We ran r2SCAN on In₃GaCu₂ (P4̄m2) and found that its basal-plane ρe-ph at 300 K is 6.375 micro-ohm cm, its phonon contribution to the c-axis resistivity at 300 K is 6.762 micro-ohm cm, its electron-phonon coupling strength λ is 0.387 and its mean free path le of conduction electrons at 300 K is 15.22 nm.
We ran r2SCAN on PtZrGe (P6₃mc) (remark: doubtful) and found that its basal-plane ρe-ph at 300 K is 50.29 micro-ohm cm, its phonon contribution to the c-axis resistivity at 300 K is 139.4 micro-ohm cm, its electron-phonon coupling strength λ is 0.437 and its mean free path le of conduction electrons at 300 K is 32.68 nm. Experimentally, PtZrGe (Pnma) has a resistivity of 431 μΩ cm (polycrystal, 300 K, four-probe).
When Ti3Ir2Ga3 (P-62m) is calculated with r2SCAN (remark: doubtful), the basal-plane ρe-ph at 300 K is 112.4 micro-ohm cm, the phonon contribution to the c-axis resistivity at 300 K is 62.07 micro-ohm cm, the electron-phonon coupling strength λ is 0.325 and the mean free path le of conduction electrons at 300 K is 4.815 nm.
When Sc3Zn2Cd (P4/mmm) (on the lattice of Sc3Zn2In) is calculated with PBEsol, the basal-plane ρe-ph at 300 K is 34.94 micro-ohm cm, the phonon contribution to the c-axis resistivity at 300 K is 34.22 micro-ohm cm, the electron-phonon coupling strength λ is 0.311 and the mean free path le of conduction electrons at 300 K is 3.986 nm.
We ran r2SCAN on Nb₃HfCN₃ (P3m1) (cell parameters taken from HfZr₃CN₃) and found that its basal-plane ρe-ph at 300 K is 77.81 micro-ohm cm, its phonon contribution to the c-axis resistivity at 300 K is 47.84 micro-ohm cm, its electron-phonon coupling strength λ is 0.631 and its mean free path le of conduction electrons at 300 K is 3.257 nm.
We ran r2SCAN on Al₂CuNi₂ (P3m1) and found that its basal-plane ρe-ph at 300 K is 10.13 micro-ohm cm, its phonon contribution to the c-axis resistivity at 300 K is 23.01 micro-ohm cm, its electron-phonon coupling strength λ is 0.458 and its mean free path le of conduction electrons at 300 K is 7.113 nm.
We ran r2SCAN on PtSrP (P6̄m2) and found that its basal-plane ρe-ph at 300 K is 19.41 micro-ohm cm, its phonon contribution to the c-axis resistivity at 300 K is 283.1 micro-ohm cm, its electron-phonon coupling strength λ is 0.602 and its mean free path le of conduction electrons at 300 K is 5.466 nm.
We ran r2SCAN on Al₂Pt₂CaMg (P3̄m1) and found that its basal-plane ρe-ph at 300 K is 10.49 micro-ohm cm, its phonon contribution to the c-axis resistivity at 300 K is 39.57 micro-ohm cm, its electron-phonon coupling strength λ is 0.465 and its mean free path le of conduction electrons at 300 K is 9.190 nm.
We ran PBEsol on Sc₂TeSe (P6̄m2) (ε = +4.5% along [0001], all other strain components zero) and found that its basal-plane ρe-ph at 300 K is 58.62 micro-ohm cm, its phonon contribution to the c-axis resistivity at 300 K is 48.99 micro-ohm cm, its electron-phonon coupling strength λ is 0.390 and its mean free path le of conduction electrons at 300 K is 3.658 nm.
When iridium (-0.8% equibiaxial strain in (111)) is calculated with r2SCAN, the basal-plane ρe-ph at 300 K is 4.427 micro-ohm cm, the phonon contribution to the c-axis resistivity at 300 K is 4.413 micro-ohm cm, the electron-phonon coupling strength λ is 0.415 and the mean free path le of conduction electrons at 300 K is 9.001 nm. As measured, unstrained Ir (Fm-3m) has a resistivity of 5.3 μΩ cm (293 K), a resistivity of 5.1 μΩ cm (295 K, residual resistivity subtracted) and an electron–phonon coupling constant of 0.34 (by McMillan's formula, inverted McMillan formula from Tc and the Debye temperature).
We ran r2SCAN on ScSrAs (P4/nmm) (remark: doubtful) and found that its basal-plane ρe-ph at 300 K is 80.65 micro-ohm cm, its phonon contribution to the c-axis resistivity at 300 K is 60.39 micro-ohm cm, its electron-phonon coupling strength λ is 0.256 and its mean free path le of conduction electrons at 300 K is 5.711 nm.
When CaMgSi2Al (I-4m2) (on the lattice of CaMgGa2Al) is calculated with r2SCAN, the basal-plane ρe-ph at 300 K is 61.34 micro-ohm cm, the phonon contribution to the c-axis resistivity at 300 K is 21.05 micro-ohm cm, the electron-phonon coupling strength λ is 0.739 and the mean free path le of conduction electrons at 300 K is 4.684 nm.